Computed values

| Compound | Symmetry | expt. | Method | Result |
|---|---|---|---|---|
| ZnTe | F$\bar{4}$3m, No. 216 | volume 28.22 Å³/atom (diffraction) | WC | volume 27.8 Å³ per atom |
| TiMoSi$_2$ | Pmmm, No. 47 | - | DFT (LDA) | density 6.013 g/cm³; mean distance to the nearest neighbour 2.536 Å; lattice constant a 3.233 Å; lattice constant b 3.907 Å; lattice constant c 4.373 Å; mean distance from the Mo site to its 12 nearest neighbours 2.729 Å |